Computed values

Q: What does r²SCAN give for Ni2PtSi4Ti (Pm, No. 6) (with the lattice vectors of ZrPtNi2Si4)?
A: The average nearest-neighbor distance is 2.364 Å and the average of the 16 shortest interatomic distances from the Ti site is 3.063 Å.

Q: What does AM05 give for layered hexagonal aluminum nitride (P63/mmc, No. 194)?
A: The incompressibility is 214 GPa.
As measured, AlN (wurtzite, P63mc) has a bulk modulus of 207.9 GPa.

Q: What does r²SCAN give for IrCu2Al3 (Cmmm) (+1.2% biaxial strain in the (001) plane)?
A: The lattice parameter a is 4.249 Å, the lattice constant b is 12.71 Å, the c-axis length is 2.938 Å, the crystallographic density D_x is 8.381 g/cm³, the average nearest-neighbor distance is 2.564 Å and the shortest bond length from Al to its first coordination sphere is 2.558 Å.

Task: estimate the PET-OMat-S (machine-learned potential) result for ordered Sn0.5Ge0.5O2 (P21/c, No. 14) (under biaxial strain of -0.5% in the (001) plane).
Answer: average volume per atom 11 Å3/atom

Q: What does rSCAN give for HfSi8V3 (Amm2, No. 38) (+1.5% axial strain in the [001] direction)?
A: The average volume per atom is 14 Å3/atom.

Task: estimate the r2SCAN+rVV10 result for an isolated sheet of ordered WSe1.5S0.5 (isotropic in-plane strain of +2%).
Answer: E(ε) − E(0) 12.19 meV/atom and mean in-plane 2D stress (positive = tensile) 3.098 N/m

Task: estimate the GGA-PBEsol result for ScSe2Tl (R-3m, No. 166) (-3.6% axial strain in the [0001] direction).
Answer: average volume per atom 25 Å3/atom

Q: What does SevenNet-l3i5 (machine-learned potential) give for chalcopyrite magnesium silicon nitride (I-42d, No. 122)?
A: The average volume per atom is 11 Å3/atom.

Task: estimate the PBEsol+D3(BJ) result for Ca2IN (R-3m, No. 166).
Answer: average volume per atom 21 Å3/atom

Task: estimate the GGA-PBEsol result for Co3PtSi4 (Amm2, No. 38) (+1.5% biaxial strain parallel to (010), zero out-of-plane strain).
Answer: near-Fermi-level density of states (DOS, window half-width ≈ 0.2 eV) 0.591 states/eV per atom, spin polarization around the Fermi energy -27.05 %, highest spin moment of any atom 0.455 μ_B and mean biaxial stress (tension positive) 6.905 GPa

Q: What does SevenNet-l3i5+D3(BJ) (machine-learned potential) give for Nb2O12Si3Zr (P1, No. 1) (remark: without LO-TO splitting)?
A: The highest-frequency Γ mode without LO–TO splitting is 1030 cm⁻¹.

Q: What does GGA-PBE give for InBeAs (P63/mmc) (on the lattice of LiBeAs)?
A: The near-Fermi-level density of states (DOS, window half-width ≈ 0.2 eV) is 0.359 states/eV per atom.

Q: What does PET-OMat-S (machine-learned potential) give for N3Sc2Y (Immm, No. 71)?
A: The formation energy from the elements is -1.9 eV atom⁻¹.

Q: What does GGA-PBEsol give for GeHfO8SiZr (I-4m2, No. 119)?
A: The directional harmonic mean hole mass ⟨1/m_h*⟩⁻¹ is 2.672 m₀.

Q: What does MACE-MPA-0+D3(BJ) (machine-learned potential) give for TiSiO4 (Cmmm)?
A: The incompressibility is 262 GPa.

Q: What does GGA-PBE give for an isolated sheet of PtSe4Sn?
A: The conduction band minimum below the vacuum level is 4.7 eV.

Q: What does GFN1-xTB (tight binding) give for ordered Ga1.5Al0.5O3 (R3, No. 146)?
A: The average volume per atom is 10 Å3/atom.

Task: estimate the r²SCAN result for NbO5V (Cm, No. 8) (under biaxial strain of -1.2% in the (001) plane).
Answer: longest O–neighbour distance in the first coordination sphere 2.167 Å and strain perpendicular to the (001) plane 1.481 %

Task: estimate the PBE+U result for Gd2OsSi3 (P63/mmc, No. 194).
Answer: average volume per atom 20 Å3/atom

Q: What does LDA give for Ag9CuIn2Sn4 (Cm, No. 8) (remark: doubtful: it includes the strain energy of another functional's geometry)?
A: The formation energy from the elements is 0.0 eV atom⁻¹.

Q: What does rev-vdW-DF2 give for In2O3Te (Pma2, No. 28)?
A: The calculated band gap is 0.0 eV.

Task: estimate the r²SCAN result for CoCu2Pd3Sn6 (P-3m1, No. 164) (uniaxial ε_[0001] = -3%, ε_⊥ = 0).
Answer: E(ε) − E(0) 9.510 meV/atom and σ (uniaxial, tension positive) -5.946 GPa

Task: estimate the GGA-PBE result for ordered Sc0.25In0.75N (Cm, No. 8) (under biaxial strain of +2.4% in the (001) plane).
Answer: calculated smallest direct gap 0.666 eV

Q: What does vdW-DF-cx give for MgHgS2 (R3m) (+3% biaxial strain in the (0001) plane, other dimensions held)?
A: The E(ε) − E(0) is 17.45 meV/atom and the mean biaxial stress (tension positive) is 3.561 GPa.

Task: estimate the WC result for OSSr2 (R-3m, No. 166).
Answer: average volume per atom 21 Å3/atom

Q: What does WC give for Cd6STe5 (Cm)?
A: The CBM effective mass is 0.05 m₀.

Task: estimate the r²SCAN result for rhombohedral dichromium trisulfide.
Answer: calculated smallest direct gap 0.812 eV
Experiment gives it a band gap of 0.98 eV (powder, UV-Vis absorption).

Q: What does r²SCAN give for Si4TiW (Amm2, No. 38)?
A: The crystallographic density D_x is 6.832 g/cm³, the average nearest-neighbor distance is 2.546 Å, the lattice parameter a is 3.849 Å, the lattice constant b is 3.372 Å, the c-axis length is 12.88 Å and the average of the 10 shortest interatomic distances from the W site is 2.621 Å.

Q: What does GGA-PBE give for CuZnSn2O6 (R3) (at 8 GPa)?
A: The volume change is -4.892 %.

Q: What does LDA give for tantalum phosphide (TaP) (P-6m2, No. 187) (under biaxial strain of +2.4% in the (0001) plane)?
A: The near-Fermi-level density of states (DOS, window half-width ≈ 0.2 eV) is 0.184 states/eV per atom, the ⟨v_F⟩ is 3.927 10⁵ m/s, the E(ε) − E(0) is 17.29 meV/atom and the mean biaxial stress (tension positive) is 7.377 GPa.

Task: estimate the GGA-PBEsol result for Ge4Si7Sn (Cm, No. 8) (remark: without LO-TO splitting).
Answer: highest-frequency Γ mode without LO–TO splitting 479 cm⁻¹

Q: What does LDA give for ordered Ga0.75Al0.25N (Cm, No. 8) (under biaxial strain of +3% in the (100) plane)?
A: The CBM effective mass is 0.20 m₀.